Pd2LiSn (Fm-3m): theory against experiment

Lattice constant a: calculated: PBE 6.352 Å; PBEsol 6.253 Å; r2SCAN 6.294 Å | lab: 6.264 Å (Heusler L21, 300 K, powder XRD); 6.264 Å (diffraction); 6.26 Å (cubic, X-ray diffraction)
Volume: calculated: PET-OMAD-S (machine-learned potential) 15.25 Å³/atom; LAK 16.75 Å³/atom; optB86b-vdW 15.63 Å³/atom; MS2 15.33 Å³/atom; PBE 16.01 Å³/atom; r2SCAN+rVV10 15.4 Å³/atom; PET-MAD-S 1.6 (machine-learned potential) 15.61 Å³/atom; BEEF-vdW 16.35 Å³/atom; r2SCAN 15.59 Å³/atom; MACE-MPA-0 (machine-learned potential) 15.99 Å³/atom; HSE06 15.54 Å³/atom; PBEsol 15.28 Å³/atom; LDA 14.89 Å³/atom; BLYP 17.02 Å³/atom | lab: 15.36 Å³/atom (diffraction)